Calculated properties

Formula	Symmetry	Case	Theory	Remark	Result	experiment
WMoGe4	P4/mmm	-	r2SCAN	-	formation energy 0.01 eV per atom	-
rock salt niobium monocarbide	-	-	PBEsol	without LO-TO splitting	highest zone-center phonon 543 cm⁻¹	zone-centre TO phonon 17 THz (zone-centre optical mode, TO and LO not distinguished)
D022 titanium trialuminide	-	+1.5% biaxial strain in the (001) plane	SevenNet-l3i5 (machine-learned potential)	-	volume 16.2 Å³ per atom	-
rock-salt YN	Fm-3m	-	PBEsol	-	density 5.973 g/cm³; mean distance to the nearest neighbour 2.428 Å; lattice constant a 4.855 Å; mean distance from the Y site to its 6 nearest neighbours 2.428 Å	density 5.9 g/cm³, a = 4.877 Å (NaCl type, 296 K)
titanium difluoride	Fm-3m, cubic	-	HSE06	-	theoretical band gap 2.78 eV	-
LaMg2	Fd-3m, cubic	on the lattice of LaAl2	r2SCAN	-	density of states within about 0.2 eV of the Fermi level 0.570 states/eV per atom	-
ordered InP0.5Sb0.5	P-4m2, tetragonal	-	PET-OMAD-S (machine-learned potential)	-	formation energy -0.10 eV per atom	-
Ga2Y	P6/mmm, hexagonal	-2.25% biaxial strain in the (11-20) plane, other dimensions held	PBEsol	doubtful: the average over energy may be far from the value at the Fermi level itself, and can even change the other way	density of states within about 0.2 eV of the Fermi level 0.418 states/eV per atom	-
B2NP	Amm2, orthorhombic	-3% uniaxial strain along [100]	LDA	-	energy relative to the unstrained cell 13.73 meV/atom; uniaxial stress, positive in tension -12.59 GPa	-
YSi2	P6/mmm	-	PBE	-	density of states within about 0.2 eV of the Fermi level 0.606 states/eV per atom; mean Fermi velocity 6.795 10⁵ m/s	-
zinc blende boron phosphide	F-43m, cubic	+2.4% uniaxial strain along [001]	r2SCAN	-	volume 11.8 Å³ per atom	unstrained BP (F-43m): volume 11.77 Å³/atom (diffraction)
germanium carbide	R-3m, rhombohedral	-2.4% biaxial strain in the (0001) plane	MACE-MPA-0 (machine-learned potential)	-	volume 12.4 Å³ per atom	-